First-principles data

AlHgSc6C2 [P4/mmm] ((001) in-plane biaxial strain of -2.25%) was studied in PET-OMat-S (machine-learned potential), where its V/N equals 17.9 Å³/atom.
Within DFT-r2SCAN, ordered Mg0.5Zn0.5O [P-3m1] (uniaxial [11-20] strain of -2.4%) is found to have a computed E_g (direct) of 2.586 eV. In the lab, Mg0.5Zn0.5O (alloy, P63mc) shows a band gap of 4.5 eV (film).
Fe2CoPd [P4/mmm] (+0.8% uniaxial strain along [100]) was studied in RPBE, where its magnetization M equals 1.99 μB/atom.
Within DFT (LDA), bismuth-II is found to have an electronic DOS in a window of about ±0.4 eV centered on the Fermi energy of 0.579 states/eV per atom.
Within DFT-PBEsol, GaBNP [P3m1] is found to have a V/N of 11.7 Å³/atom.
Within MACE-MPA-0+D3(BJ) (machine-learned potential), GaYMgO4 [I4mm] is found to have a lowest ω_opt(Γ) (< 0 if imaginary) of -193.7 cm^-1.
Within HSE06@PBE, SnZrSr2O6 [C2/m] ((001) in-plane biaxial strain of +0.75%) is found to have a computed E_g (direct) of 5.480 eV.
antifluorite magnesium plumbide (uniaxial [001] strain of -1.5%) was studied in DFT-PBEsol, where its V/N equals 26.4 Å³/atom. When unstrained Mg2Pb (Fm-3m) is measured, the volume is 26.38 Å³/atom (293 K, diffraction).
GeSi2N4 [R3m] (uniaxial [0001] strain of -3%) was studied in DFT-PBE, where its mean transverse normal strain equals 0.391 %.
Within DFT-r2SCAN, Mo2NbTi [Imm2] (uniaxial [100] strain of -0.8%) is found to have a V/N of 16.3 Å³/atom.
HfSSe [P3m1] was studied in HSEsol, where its computed bandgap equals 1.38 eV.
Within r2SCAN+D3(BJ), CuScAsCl [R3m] (remark: doubtful: it includes the strain energy of another functional's geometry) is found to have a formation energy per atom of -0.83 eV per atom.
Cu2PdSn [Fm-3m] was studied in AM05 (remark: doubtful: it includes the strain energy of another functional's geometry), where its formation energy per atom equals -0.16 eV per atom.
cinnabar (mercury sulfide) was studied in PBE+D3(BJ), where its hole effective mass (harmonic mean over directions) equals 1.008 m₀.
ordered AlAs0.5Sb0.5 [P3m1] (uniaxial [1-100] strain of +1%) was studied in DFT (LDA), where its a equals 4.178 Å, its length of lattice vector c equals 13.67 Å, its mass per unit volume equals 4.055 g cm⁻³, its mean nearest-neighbour (NN) spacing equals 2.518 Å, its shortest As nearest-neighbour distance equals 2.458 Å and its longest As bond length in the first coordination shell equals 2.523 Å.
Within MACE-MPA-0 (machine-learned potential), ordered Mg0.2Zn0.8O [R3m] (remark: without LO-TO splitting) is found to have a highest Γ-point phonon frequency of 548 cm^-1.
olivine-type lithium nickel phosphate was studied in PBE+U, where its formation energy per atom equals -2.38 eV per atom.
GaInZnTe4 [C2] ((001) in-plane biaxial strain of +3%) was studied in DFT-r2SCAN, where its a equals 8.473 Å, its lattice parameter b equals 12.72 Å, its length of lattice vector c equals 6.105 Å, its mass per unit volume equals 5.310 g cm⁻³, its mean nearest-neighbour (NN) spacing equals 2.691 Å and its shortest In nearest-neighbour distance equals 2.832 Å.
Within DFT-PBEsol, ZrNbPb2O6 [P4/mmm] ((001) in-plane biaxial strain of +2%) is found to have an electronic DOS in a window of about ±0.2 eV centered on the Fermi energy of 0.374 states/eV per atom.
Within DFT-PBEsol, TiTaRu2 [P4/mmm] (at 4 GPa) is found to have a V/N of 14.5 Å³/atom.
In4Te2SeS [P3m1] (P3m1 order with 0% unlike pairs) was studied in HSE06@PBE, where its computed bandgap equals 0.72 eV.
ZnMg2O3 [P-3m1] ((11-20) in-plane biaxial strain of +0.5%) was studied in PET-MAD-S 1.6 (machine-learned potential), where its strain-induced change in total energy equals 0.566 meV per atom and its average of the two in-plane principal stresses (tension taken as positive) equals 1.839 GPa.
ZnSn2CdO4 [P4mm] (at 1.5 GPa) was studied in PBE+D3(BJ) (remark: doubtful: the gap is so narrow that the bands may be inverted), where its hole effective mass (harmonic mean over directions) equals 1.145 m₀.
CoAg [P-6m2] was studied in DFT-PBEsol, where its a equals 2.669 Å, its length of lattice vector c equals 4.470 Å, its mass per unit volume equals 10.05 g cm⁻³, its mean nearest-neighbour (NN) spacing equals 2.669 Å, its shortest Ag nearest-neighbour distance equals 2.669 Å and its longest Ag bond length in the first coordination shell equals 2.715 Å.